Simulation summary

We ran HSEsol on Mg4CdTe5 (I-4, tetragonal) (remark: without LO-TO splitting) and found that its top optical phonon is 267 cm⁻¹.

When CsK(ClO4)2 (P21/m) is calculated with r2SCANh (remark: without LO-TO splitting), the top optical phonon is 1216 cm⁻¹.

We ran r2SCANh on Hg2BeTe3 (Cmc21) (remark: without LO-TO splitting) and found that its top optical phonon is 439 cm⁻¹.

When CaIn2O4 (Fd-3m, cubic) is calculated with DFT-r2SCAN (remark: without LO-TO splitting), the top optical phonon is 598 cm⁻¹.

When BaCu2O2 (I41/amd) is calculated with PBE0 (remark: without LO-TO splitting), the top optical phonon is 609 cm⁻¹.

When NaMgVO4 (Pnma, orthorhombic) is calculated with r2SCAN+U (remark: without LO-TO splitting), the top optical phonon is 953 cm⁻¹.

When ZnTe is calculated with r2SCANh (remark: without LO-TO splitting), the top optical phonon is 177 cm⁻¹. When ZnTe (F-43m) is measured, the highest zone-centre phonon is 176.8 cm⁻¹ (inelastic neutron scattering at room temperature).

We ran HSEsol on K2Sn2O3 (I213) (remark: without LO-TO splitting) and found that its top optical phonon is 677 cm⁻¹.

When Bi2(SeO3)2(SeO4) (C2/c, monoclinic) is calculated with r2SCANh (remark: without LO-TO splitting), the top optical phonon is 905 cm⁻¹.

We ran r2SCAN0 on Sr2Hf7O16 (R-3, rhombohedral) (remark: without LO-TO splitting) and found that its top optical phonon is 811 cm⁻¹.

We ran DFT-r2SCAN on ZrVO4 (P2/c, monoclinic) (remark: without LO-TO splitting) and found that its top optical phonon is 781 cm⁻¹.

When KInBr4 (Pnna, orthorhombic) is calculated with r2SCANh (remark: without LO-TO splitting), the top optical phonon is 246 cm⁻¹.

We ran r2SCANh on Ba3ZnTiWO9 (P3m1) (remark: without LO-TO splitting) and found that its top optical phonon is 820 cm⁻¹.

When TaNbO5 (Pnma, orthorhombic) is calculated with DFT-HSE06 (remark: without LO-TO splitting), the top optical phonon is 1040 cm⁻¹.

We ran r2SCAN+rVV10 on chalcopyrite AgAlS2 (I-42d) (remark: without LO-TO splitting) and found that its top optical phonon is 448 cm⁻¹.

We ran HSEsol on Ca2PdH4 (Pnma, orthorhombic) (remark: without LO-TO splitting) and found that its top optical phonon is 1633 cm⁻¹.

When bronze-phase TiO2 is calculated with r2SCANh (remark: without LO-TO splitting), the top optical phonon is 866 cm⁻¹. In experiments on TiO2 (C2/m), the highest zone-centre phonon is 857 cm⁻¹ (nanostructure, Raman spectroscopy).

We ran B3LYP on KNbO3 (Pm-3m, cubic) (remark: without LO-TO splitting) and found that its top optical phonon is 482 cm⁻¹. Experiment gives it a highest zone-centre phonon of 815 cm⁻¹ (cubic, 1180 K, LO3 mode, IR reflectance).

We ran r2SCAN+rVV10 on BaIn2O4 (Pnma) (remark: without LO-TO splitting) and found that its top optical phonon is 560 cm⁻¹.

We ran r2SCANh on double perovskite Ca2ScNbO6 (remark: without LO-TO splitting) and found that its top optical phonon is 808 cm⁻¹.

We ran r2SCAN+U on γ-Fe2SiO4 (Fd-3m, cubic) (remark: without LO-TO splitting) and found that its top optical phonon is 838 cm⁻¹. Experiment gives Fe2SiO4 (Pnma) a highest zone-centre phonon of 947 cm⁻¹ (293 K, polarized Raman spectroscopy).

When TeO3 (R-3c) is calculated with DFT-HSE06 (remark: without LO-TO splitting), the top optical phonon is 895 cm⁻¹.

When PKU-5 (Al4B6O15) is calculated with DFT-r2SCAN (remark: without LO-TO splitting), the top optical phonon is 1420 cm⁻¹.

When Al2HfO5 (Cmcm, orthorhombic) is calculated with PBE0 (remark: without LO-TO splitting), the top optical phonon is 868 cm⁻¹.